First-principles data

face-centered cubic titanium by WC (remark: doubtful: it includes the strain energy of another functional's geometry) => energy relative to the hcp structure 57.32 meV/atom
zirconium trichloride (space group P6_3/mcm), under biaxial strain of +0.8% in the (0001) plane by r2SCAN+D3(BJ) => volume 26.6 Å³ per atom [experimental value: unstrained ZrCl3 (C2/m): volume 40.84 Å³/atom (diffraction)]